* RuGa2 [Fddd], -2% biaxial strain in the (100) plane: PET-OMAD-S (machine-learned potential) mean lattice thermal conductivity at 300 K 8.024 W/(m K), mean lattice thermal conductivity at 300 K with a single isotope of each element 8.208 W/(m K); vs lab value: unstrained RuGa2 (Fddd): thermal conductivity 7 W/(m K) (polycrystal, 95% dense, 295 K, laser flash)
* ordered Mg0.75Zn0.25S [Cmmm]: r2SCAN mean lattice thermal conductivity at 300 K 3.138 W/(m K), mean lattice thermal conductivity at 300 K with a single isotope of each element 3.167 W/(m K)
* delafossite silver aluminium oxide [R-3m], -1.6% biaxial strain in the (0001) plane: PET-MAD-S 1.6+D3(BJ) (machine-learned potential) mean lattice thermal conductivity at 300 K 61.03 W/(m K), lattice thermal conductivity across the c axis at 300 K 67.36 W/(m K), lattice thermal conductivity along the c axis at 300 K 48.36 W/(m K), mean lattice thermal conductivity at 300 K with a single isotope of each element 61.89 W/(m K)
* AlBN2 [P-4m2]: PET-MAD-S 1.6 (machine-learned potential) mean lattice thermal conductivity at 300 K 101.1 W/(m K), lattice thermal conductivity across the c axis at 300 K 108.8 W/(m K), lattice thermal conductivity along the c axis at 300 K 85.63 W/(m K), mean lattice thermal conductivity at 300 K with a single isotope of each element 103.5 W/(m K)
* Li2Be2PSb [P4mm]: r2SCAN mean lattice thermal conductivity at 300 K 3.639 W/(m K), mean lattice thermal conductivity at 300 K with a single isotope of each element 3.649 W/(m K)
* Sr2PI [P-3m1]: r2SCAN (remark: doubtful: two programs disagree under PBEsol) mean lattice thermal conductivity at 300 K 1.350 W/(m K), lattice thermal conductivity across the c axis at 300 K 1.584 W/(m K), lattice thermal conductivity along the c axis at 300 K 0.882 W/(m K), mean lattice thermal conductivity at 300 K with a single isotope of each element 1.351 W/(m K)
* zircon-type ZrSiO4, +2% biaxial strain in the (110) plane: PET-OMat-S+D3(BJ) (machine-learned potential) mean lattice thermal conductivity at 300 K 15.96 W/(m K), lattice thermal conductivity across the c axis at 300 K 15.04 W/(m K), lattice thermal conductivity along the c axis at 300 K 17.80 W/(m K), mean lattice thermal conductivity at 300 K with a single isotope of each element 16.23 W/(m K); vs lab value: unstrained ZrSiO4 (zircon, I41/amd): thermal conductivity 0.05 W/(cm K), or 5 W/(m K) (ceramic), thermal conductivity 0.0401 W/(cm K), or 4.01 W/(m K) (single crystal, in the basal plane, 318.7 K, natural crystal with some impurity), thermal conductivity 4.8 W/(m K) (along c, 298 K)
* BaMgS2 [Pnma]: PET-OMAD-S (machine-learned potential) mean lattice thermal conductivity at 300 K 2.187 W/(m K), mean lattice thermal conductivity at 300 K with a single isotope of each element 2.215 W/(m K)
* ScInAl2N4 [R-3m], at 10 GPa: r2SCAN (remark: doubtful: the k-mesh, or the interpolation on it, may be too coarse) mean lattice thermal conductivity at 300 K 18.39 W/(m K), lattice thermal conductivity along the c axis at 300 K 13.66 W/(m K), mean lattice thermal conductivity at 300 K with a single isotope of each element 18.41 W/(m K)
* 2H-stannic sulfide: rVV10 mean lattice thermal conductivity at 300 K 7.772 W/(m K), lattice thermal conductivity across the c axis at 300 K 10.57 W/(m K), mean lattice thermal conductivity at 300 K with a single isotope of each element 7.899 W/(m K); vs lab value: SnS2 (P-3m1): thermal conductivity 3.45 W/(m K) (nanostructure, 16 nm, in the basal plane, 295 K, microfabricated thermoelectric measurement platform)
* Ba2ZrGeO6 [Fm-3m]: PET-MAD-S 1.6 (machine-learned potential) mean lattice thermal conductivity at 300 K 11.16 W/(m K), lattice thermal conductivity across the c axis at 300 K 11.31 W/(m K), lattice thermal conductivity along the c axis at 300 K 10.86 W/(m K), mean lattice thermal conductivity at 300 K with a single isotope of each element 11.32 W/(m K)
* LiZnSb [F-43m]: PET-MAD-S 1.6 (machine-learned potential) mean lattice thermal conductivity at 300 K 5.532 W/(m K), mean lattice thermal conductivity at 300 K with a single isotope of each element 5.635 W/(m K)
* GaAl3P2As2 [Pmm2], at 1.5 GPa: PET-MAD-S 1.6 (machine-learned potential) mean lattice thermal conductivity at 300 K 39.15 W/(m K), mean lattice thermal conductivity at 300 K with a single isotope of each element 39.59 W/(m K)
* AlNbO4 [I-4m2]: r2SCAN (remark: doubtful: two programs disagree under PBEsol) mean lattice thermal conductivity at 300 K 15.48 W/(m K), lattice thermal conductivity across the c axis at 300 K 18.08 W/(m K), lattice thermal conductivity along the c axis at 300 K 10.28 W/(m K), mean lattice thermal conductivity at 300 K with a single isotope of each element 15.49 W/(m K); vs lab value: AlNbO4 (C2/m): thermal conductivity 2 W/(m K) (polycrystal, 90.6% dense, 298 K, laser flash with DSC heat capacity)
* ordered Ga0.875Al0.125N [R3m]: PET-OMAD-S (machine-learned potential) mean lattice thermal conductivity at 300 K 109.8 W/(m K), lattice thermal conductivity across the c axis at 300 K 125.1 W/(m K), lattice thermal conductivity along the c axis at 300 K 79.29 W/(m K), mean lattice thermal conductivity at 300 K with a single isotope of each element 126.8 W/(m K)
* KLaO2 [R-3m]: PET-MAD-S 1.6 (machine-learned potential) mean lattice thermal conductivity at 300 K 4.801 W/(m K), lattice thermal conductivity across the c axis at 300 K 6.020 W/(m K), lattice thermal conductivity along the c axis at 300 K 2.362 W/(m K), mean lattice thermal conductivity at 300 K with a single isotope of each element 4.816 W/(m K)